delafossite-type NdCuO2 by HSE06 (remark: 4f levels left out) → calculated energy gap 3.77 eV; vs lab value: optical gap 3.14 eV (powder)